Simulation summary

formula  symmetry  system  functional  calculated VBM–CBM gap [eV]  measured
HfZrO4  P-4m2  -  HSE06@PBE  6.3  -
HfTi4N5  C2/m  -  DFT-PBEsol  0.0  -
orthorhombic ZnSb  Pbca  +1% uniaxial strain along [100]  r2SCAN+rVV10  0.4  unstrained ZnSb (Pbca): band gap 0.5 eV
Y₄P₂Se₃  No. 187  -  DFT (LDA)  0.0  -
rutile HfO2  P42/mnm  -  HSE06@PBE  5.8  HfO2 (amorphous): band gap 5.7 eV (electron energy loss spectroscopy)
TiVSi  No. 216  -  PW91  0.0  -
ordered Ta₀.₅Nb₀.₅VO₅  No. 75  -  DFT-PBE  1.7  -
In2GaAlS6  R3  R3 order with 88% unlike pairs  HSE06@PBE  1.8  -